HISS predicts that a Si dopant on a Ge site (site 3 of 3) in AgGe4Pt3Sr2 (C222) (substituted fraction x = 1/12) has a density of states N(E) averaged over approximately E_F ± 0.4 eV of 0.337 states/eV per atom.

DFT (PBEsol) predicts that a (100) thin film of Ba2PdPt (about 11 Å thick, orientation given in the ordered crystal's axes, with rhodium in place of the outermost palladium) has an average nearest-neighbor distance ⟨d_NN⟩ of 2.810 angstrom, an out-of-plane distance between the outermost atoms of 9.358 angstrom and a substituent–host nearest-neighbor distance in the film of 2.500 angstrom.

HISS gives Hf5W (Cmmm) a calculated E_g of 0.0 eV.

r2SCAN+rVV10 predicts that the (11-20) surface of VCoSi (R-3m) (3.7 Å film) has a calculated E_g of 0.0 eV.

DFT (r2SCAN) gives Hf2In2Ir2PdTiZn (Amm2) a density of 12.59 g/cm3, an average nearest-neighbor distance ⟨d_NN⟩ of 2.667 angstrom, a lattice parameter a of 3.170 angstrom, a lattice constant b of 12.98 angstrom, a unit-cell parameter c of 7.637 angstrom and a mean nearest-neighbour (NN) distance of titanium for a coordination number of 13 of 2.976 angstrom.

HSEsol predicts that the Cu3Au-type Ni3Pt(111) surface (4.2 Å slab) has a calculated E_g of 0.0 eV.

optB86b-vdW gives IrO5W (Amm2) a density of states N(E) averaged over approximately E_F ± 0.4 eV of 0.282 states/eV per atom.

r2SCAN+rVV10 predicts that a Co dopant on a Si site in Hf5Si3 (P63/mcm) (substituted fraction x = 1/12) has a density of states N(E) averaged over approximately E_F ± 0.4 eV of 0.549 states/eV per atom.

MS0 gives a Pb dopant on an In site in Ga2In2Mg7 (C2/m) (substituted fraction x = 1/6) a density of states N(E) averaged over approximately E_F ± 0.4 eV of 0.350 states/eV per atom.

DFT (PBEsol) gives FeGeYb (C2/m) a lattice parameter a of 9.885 angstrom, a lattice constant b of 4.095 angstrom, a unit-cell parameter c of 6.836 angstrom, a density of 9.733 g/cm3, an average nearest-neighbor distance ⟨d_NN⟩ of 2.507 angstrom and a β angle of the conventional unit cell of 132.0 degrees. As measured, FeGeYb (C2/m) has a = 10.575, b = 3.903, c = 6.712 Å (X-ray powder diffraction, on the paper's own axes).

MS-B86bl gives an I dopant on a S site (next to 1 Ag, 2 Y and 1 Zr) in AgS4YZr (Imma) (substituted fraction x = 1/16) (remark: doubtful: it includes the strain energy of another functional's geometry) a ΔE_sub of 1.1 eV.

DFT (PBEsol) gives Ca4Mg (I4/m) a volume of 37 Å^3/atom.

TM predicts that Ag substituting for Hg (next to 4 Te) in Hg4STe3 (P-4m2) (1 in 16) (remark: doubtful: it includes the strain energy of another functional's geometry) has a ΔE_sub of 0.5 eV.

B3PW91 gives Sr2PbS3 (C2/c) an E_onset (α = 10 μm⁻¹) of 3.828 eV, a reflectance (589 nm) of 18.76 %, an index of refraction n for 589 nm light of 2.528, a 589 nm extinction coefficient of 0.000, an index of refraction n for 193 nm light of 1.732 and a 193 nm extinction coefficient of 1.711.

hybrid DFT (HSE06) gives ordered Zr0.5Ti1.5N (Amm2) a density of states N(E) averaged over approximately E_F ± 0.2 eV of 0.364 states/eV per atom.

DFT (PBEsol) predicts that the Co4Ni(100) surface (C2/m) (10.6 Å slab) has an average nearest-neighbor distance ⟨d_NN⟩ of 2.392 angstrom, a geometric slab thickness excluding atomic radii of 9.682 angstrom and a smallest interatomic separation of 2.357 angstrom.